tetragonal NbSrO₂Te (P4/mmm) was studied in MACE-MPA-0 (machine-learned potential) (remark: without LO-TO splitting), where its highest phonon wavenumber at q = 0 (without LO–TO splitting) equals 286 cm-1.
Hg2STe (R3m) was studied in PET-OMat-S (machine-learned potential) (remark: without LO-TO splitting), where its highest phonon wavenumber at q = 0 (without LO–TO splitting) equals 221 cm-1.
Within DFT (PBE), rhombohedral magnesium gallium phosphide MgGa₂P₂ (R3̄m) (at the lattice parameters of MgGa₂As₂) (remark: without LO-TO splitting) is found to have a highest phonon wavenumber at q = 0 (without LO–TO splitting) of 271 cm-1.
When unstrained K4ZnP2 (R-3m) is measured, the highest zone-centre phonon is 415 cm⁻¹ (powder, far-infrared absorption). Within DFT (PBEsol), K4ZnP2 (R-3m) (+4.5% biaxial strain in the (0001) plane, other dimensions held) (remark: without LO-TO splitting) is found to have a highest phonon wavenumber at q = 0 (without LO–TO splitting) of 405 cm-1.
orthorhombic tin silicide SnSi₅ (Imm2) (1 GPa) was studied in DFT (PBEsol) (remark: without LO-TO splitting), where its highest phonon wavenumber at q = 0 (without LO–TO splitting) equals 504 cm-1.
Within PET-OMAD-S (machine-learned potential), rhombohedral Cd₄S₃Te (R3̄m) (remark: without LO-TO splitting) is found to have a highest phonon wavenumber at q = 0 (without LO–TO splitting) of 249 cm-1.
skutterudite iridium triantimonide (-0.8% strain applied along the [111] axis) was studied in DFT (PBEsol) (remark: without LO-TO splitting), where its highest phonon wavenumber at q = 0 (without LO–TO splitting) equals 216 cm-1.
Within r2SCAN meta-GGA, trigonal AlIn₂N₂As (P3m1) (remark: without LO-TO splitting) is found to have a highest phonon wavenumber at q = 0 (without LO–TO splitting) of 628 cm-1.
As measured, GaSe0.5S0.5 (alloy, layered hexagonal, P63/mmc) has a highest zone-centre phonon of 340 cm⁻¹ (Raman spectroscopy). rhombohedral Ga₂SeS (R3m) was studied in PET-OMat-S+D3(BJ) (machine-learned potential) (remark: without LO-TO splitting), where its highest phonon wavenumber at q = 0 (without LO–TO splitting) equals 327 cm-1.
Within Stillinger-Weber (force field), wurtzite cadmium selenide (P6₃mc) (+1% strain applied along the [0001] axis) (remark: without LO-TO splitting) is found to have a highest phonon wavenumber at q = 0 (without LO–TO splitting) of 259 cm-1.
Within DFT (PBE), orthorhombic PtK₂SeS (Pmmm) (biaxially strained by -2.4% in the (001) plane) (remark: without LO-TO splitting) is found to have a highest phonon wavenumber at q = 0 (without LO–TO splitting) of 334 cm-1.
L10 AuAg (P4/mmm) was studied in MACE-MPA-0 (machine-learned potential) (remark: without LO-TO splitting), where its highest phonon wavenumber at q = 0 (without LO–TO splitting) equals 138 cm-1.
A nanosheet of WSeTe was studied in Stillinger-Weber (force field) (remark: without LO-TO splitting), where its highest phonon wavenumber at q = 0 (without LO–TO splitting) equals 343 cm-1.
cubic PbHfSrBaO₆ (F4̄3m) was studied in SevenNet-l3i5 (machine-learned potential) (remark: without LO-TO splitting), where its highest phonon wavenumber at q = 0 (without LO–TO splitting) equals 751 cm-1.
orthorhombic indium gallium aluminum antimonide InGaAl₂Sb₄ (Pmm2) was studied in DFT (PBEsol) (remark: without LO-TO splitting), where its highest phonon wavenumber at q = 0 (without LO–TO splitting) equals 316 cm-1.
tetragonal intermetallic Hf₂Li (I4/mmm) (at the lattice parameters of Hf₂Ag) was studied in MACE-MPA-0 (machine-learned potential) (remark: without LO-TO splitting), where its highest phonon wavenumber at q = 0 (without LO–TO splitting) equals 358 cm-1.